| Crystal | Space group | experiment | Theory | Volume [Å³ per atom] |
|---|---|---|---|---|
| orthorhombic vanadium(III) oxyfluoride | Ama2, No. 40 | - | r2SCAN+U | 11.0 |
| CaInNbO5 | C2/c | - | r²SCAN | 15.1 |
| C12H11Br2HgN9O | P-1 | - | r2SCAN+rVV10 | 11.8 |
| monoclinic AlPtY | P2_1/m, No. 11 | - | r²SCAN | 19.7 |
| C24H10Br2F8N4 | P-1 | volume 11.85 Å³/atom (150 K, diffraction) | r2SCAN+rVV10 | 11.2 |
| K2CrS4 | Pnma | - | r2SCAN+rVV10 | 25.3 |
| orthorhombic Pt5Ca6 | Immm, No. 71 | - | r²SCAN | 22.8 |
| cubic UCeCs2Se6 | Fm-3m, No. 225 | - | r2SCAN+rVV10 | 33.0 |
| monoclinic Pd8Si2Te | C2/m, No. 12 | - | r²SCAN | 15.5 |
| rhombohedral Y8P4Se3S | R-3m, No. 166 | - | r²SCAN | 23.1 |
| monoclinic C11H21NO7 | P2_1, No. 4 | - | r2SCAN+rVV10 | 8.1 |
| orthorhombic PtRhNiMn | Pmmm, No. 47 | - | r²SCAN | 13.4 |
| rhombohedral InCu6 | R-3, No. 148 | - | r²SCAN | 13.0 |
| LiTl2GaI4 | P2/m | - | r2SCAN+rVV10 | 36.1 |
| La2Pd4InSb3 | P-4m2 | - | r²SCAN | 22.7 |
| tetragonal In2Zn2Ba | I4/mmm, No. 139 | - | r²SCAN | 25.9 |
| ScNi2Cu3 | P6/mmm | - | r²SCAN | 13.1 |
| SrCoO3 | C2221 | SrCoO3 (Pm-3m): volume 11.23 Å³/atom (diffraction) | r2SCAN+U | 11.4 |
| TlCuUSe4 | P21/m | - | r2SCAN+rVV10 | 24.7 |
| monoclinic BaEuCN2Br2 | Cm, No. 8 | - | r²SCAN | 24.6 |
| orthorhombic YCl2F | Immm, No. 71 | - | r2SCAN+rVV10 | 24.4 |
| orthorhombic PtPdNiHf | Pmmm, No. 47 | - | r²SCAN | 14.9 |
| triclinic InPb2CsBr8 | P-1, No. 2 | - | r2SCAN+rVV10 | 34.5 |
| triclinic C14H10O2N2Cl2 | P-1, No. 2 | volume 10.95 Å³/atom (296 K, diffraction) | r2SCAN+rVV10 | 10.6 |
| trigonal TlNaTeF6 | P-31c, No. 163 | - | r²SCAN | 19.5 |
| hexagonal Ti5Sb3 | P6_3/mcm, No. 193 | Ti5Sb3 (Pnma): volume 19.00 Å³/atom (diffraction) | r²SCAN | 19.0 |
| trigonal Cu2LaRbP2 | P-3m1, No. 164 | - | r²SCAN | 22.4 |
| cubic Al8Rh4Ti3 | Fm-3m, No. 225 | - | r²SCAN | 14.7 |
| NiPdPt | Cmcm | - | r²SCAN | 13.9 |
| triclinic MnLa2N3 | P1, No. 1 | - | r²SCAN | 15.3 |
| tetragonal InCo4Hf5 | P4/mmm, No. 123 | - | r²SCAN | 17.1 |
| orthorhombic Ga2IrY | Cmcm, No. 63 | - | r²SCAN | 18.3 |